| formula | symmetry | case | measured | functional | remark | result |
|---|---|---|---|---|---|---|
| CrSi2 | P6422 | neutral Si-on-Cr antisite, 27-atom cell | - | HSEsol | - | computed gap between filled and empty levels 0.200 eV |
| ordered In0.875Al0.125N | #6 | In-site Ga (Ga_In) (site 2 of 7), 1/14 substitution | - | DFT-PBE | - | computed gap between filled and empty levels 0.032 eV |
| CdZn3S3Te | P3m1 | - | - | DFT-PBEsol | - | computed gap between filled and empty levels 0.150 eV; computed widest gap near the Fermi level 0.341 eV |
| AgP2 | #14 | neutral P interstitial (P_i), 24 atoms/cell | - | PBE+D3 | - | computed gap between filled and empty levels 0.000 eV |
| ZrSnSe4 | #164 | neutral Sn vacancy defect (Vac_Sn), 24 atoms/cell | - | PBE+D3(BJ) | - | computed gap between filled and empty levels 0.071 eV |
| CdGa2SnO6 | #164 | neutral Sn-on-Ga antisite (Sn_Ga), 30 atoms/cell | - | DFT-r2SCAN | - | computed gap between filled and empty levels 0.000 eV |
| ordered InSb0.75As0.25 | #215 | In-site Sn (Sn_In), 1/16 substitution | - | DFT-r2SCAN | - | computed gap between filled and empty levels 0.000 eV |
| ordered InP0.5As0.5 | #6 | neutral In-on-P antisite (In_P) (site 3 of 3), 24 atoms/cell | - | DFT-PBEsol | - | computed gap between filled and empty levels 0.000 eV |
| Al6C3N2 | R-3m | - | - | DFT-HSE06 | - | computed gap between filled and empty levels 0.242 eV |
| Si2GeSn | P-4m2 | neutral Si-on-Ge antisite, 32-atom cell | - | AM05 | - | computed gap between filled and empty levels 0.086 eV |
| SnPbTe2 | #166 | Te-site I (I_Te), 1/14 substitution | - | DFT-PBEsol | - | computed gap between filled and empty levels 0.000 eV |
| 4H-Ge | - | substitutional B (B_Ge) (site 2 of 2), 1/32 substitution | - | GFN1-xTB (tight binding) | - | computed gap between filled and empty levels 0.000 eV |
| In2GaAlO6 | #187 | In-site Cd (Cd_In), 1/6 substitution | - | B3LYP | - | computed gap between filled and empty levels 0.000 eV; net spin moment of the cell 1 μB; largest spin moment on one atom 0.123 μB |
| La2Ti2O7 | Cmc21 | neutral La vacancy (7-fold site), 44-atom cell | - | DFT-PBE | - | computed gap between filled and empty levels 0.103 eV |
| YScAl4N6 | #8 | N-site C (C_N) (next to 2 Al), 16.7% C doping | - | PBEsol0 | - | computed gap between filled and empty levels 1.521 eV; net spin moment of the cell 1 μB; largest spin moment on one atom 0.350 μB |
| 2H β-GaSe | - | Ga-site Ge (Ge_Ga), -0.8% biaxial strain in the (0001) plane, 1/16 doping | undoped GaSe (P63/mmc): band gap 2.0 eV | PBE+D3 | doubtful: the moment doesn't fit the electron count, so bands are partly filled on this k-mesh | computed gap between filled and empty levels 0.000 eV; computed widest gap near the Fermi level 0.236 eV |